Task: estimate the DFT (r2SCAN) result for TaRhCoZn (F-43m).
Answer: V/N 14.0 A^3/atom

Q: What does DFT (PBEsol) give for In3Ga3PAs5 (R3) (+0.5% uniaxial strain along [0001])?
A: The V/N is 25.0 A^3/atom.

Task: estimate the hybrid DFT (HSE06) result for Sr3SiO (Imma) (+1% biaxial strain in the (100) plane).
Answer: V/N 26.0 A^3/atom
As measured, unstrained Sr3SiO (Pnma) has a volume of 25.54 Å³/atom (diffraction).

Task: estimate the rSCAN result for SnTiH6 (Fm-3m).
Answer: V/N 12.9 A^3/atom

Q: What does DFT (r2SCAN) give for LaRu3B2 (P6/mmm)?
A: The V/N is 13.6 A^3/atom.
As measured, it has a volume of 13.63 Å³/atom (diffraction).

Task: estimate the rVV10 result for Hf4Te5S3 (Cm).
Answer: V/N 28.6 A^3/atom

Task: estimate the rev-vdW-DF2 result for Al4TeSeS2 (P1).
Answer: V/N 25.4 A^3/atom

Task: estimate the PET-OMat-S (machine-learned potential) result for Ru3Al2Co7 (P3m1).
Answer: V/N 12.1 A^3/atom

Task: estimate the DFT (r2SCAN) result for TaIr3Al2 (P4/mmm).
Answer: V/N 14.2 A^3/atom

Task: estimate the hybrid DFT (HSE06) result for MgCoMn2B (P4/mmm).
Answer: V/N 14.0 A^3/atom

Task: estimate the r²SCAN+D3(BJ) result for SnGe2SSe5 (Cm) ((001) plane strained biaxially by +0.8%).
Answer: V/N 23.8 A^3/atom

Q: What does HSE12s+SOC give for fergusonite LuNbO4 (C2/c) (uniaxial [010] strain of +1%)?
A: The V/N is 11.8 A^3/atom.

Task: estimate the hybrid DFT (HSE06) result for VMoNi8 (P4/m) (uniaxial [100] strain of -0.8%).
Answer: V/N 11.0 A^3/atom

Q: What does hybrid DFT (HSE06) give for TaNiB (Cmcm) (at 2 GPa)?
A: The V/N is 10.9 A^3/atom.

Q: What does DFT (PBEsol) give for Ba2Ag4CuGe3 (P-4m2) ((001) plane strained biaxially by +1.5%)?
A: The V/N is 22.2 A^3/atom.

Q: What does CHGNet 0.3.0 (machine-learned potential) give for Ni7PtSn8 (P-3m1)?
A: The V/N is 17.9 A^3/atom.

Q: What does GAM give for La2Ni2Au (Cmmm) ((001) plane strained biaxially by -0.8%)?
A: The V/N is 22.8 A^3/atom.

Task: estimate the DFT (PBEsol) result for AgNbWO6 (P-421m).
Answer: V/N 12.7 A^3/atom

Q: What does DFT (r2SCAN) give for BaGaCuS3 (Cmcm)?
A: The V/N is 20.7 A^3/atom.

Q: What does hybrid DFT (HSE06) give for Mg2ZrPbO6 (R3) ((0001) plane strained biaxially by +1%)?
A: The V/N is 11.8 A^3/atom.

Task: estimate the MACE-MPA-0 (machine-learned potential) result for Na3BrI2 (Cc) (P1 configuration, 56% heteroatomic pairs).
Answer: V/N 42.4 A^3/atom

Task: estimate the r²SCAN+D3(BJ) result for C7H5NTe5 (P-1).
Answer: V/N 17.1 A^3/atom

Task: estimate the BEEF-vdW result for Ni2RuAl4 (R3m).
Answer: V/N 13.9 A^3/atom

Q: What does PET-MAD-S 1.6 (machine-learned potential) give for Hg2Pb3SnS6 (P3m1)?
A: The V/N is 24.4 A^3/atom.